| formula | symmetry | system | method | remark | result | measured |
|---|---|---|---|---|---|---|
| NbW5V2 | I4/mmm | - | r2SCAN+SOC | - | V/N 15 Å3/atom | - |
| Co9CuPd2 | #71 | - | MACE-MPA-0 (machine-learned potential) | - | formation energy from the elements 0.1 eV atom⁻¹ | - |
| skippenite (Bi2Se2Te) | #166 | +1.2% shear deformation between [1-100] and [11-20] | HSE06+D3(BJ) | without LO-TO splitting | maximum zone-center phonon frequency (no LO-TO splitting) 181 cm⁻¹ | unstrained Bi2Se2Te (rhombohedral tetradymite-type, R-3m): highest zone-centre phonon = 159 cm⁻¹ (300 K, polarised micro-Raman) |
| Rb5AgSOTe | #99 | - | GGA-PBEsol | without LO-TO splitting | maximum zone-center phonon frequency (no LO-TO splitting) 549 cm⁻¹ | - |
| K4ZnSb2 | #166 | - | HSE | - | calculated band gap 1.4 eV | - |
| MnCo2Al | Fm-3m | +1.6% biaxial strain in the (001) plane, other dimensions held | HSE | doubtful | E_strained − E_unstrained 3.058 meV per atom; ⟨σ_∥⟩ (tension positive) 3.069 GPa | - |
| HfMoZrCN2 | #63 | - | r²SCAN | - | V/N 12 Å3/atom | - |
| BaS3 | Aea2 | -2.4% uniaxial strain along [010] | r²SCAN | - | largest Ba–ligand distance in the first coordination shell 3.653 Å; mean strain normal to the load axis 1.271 % | - |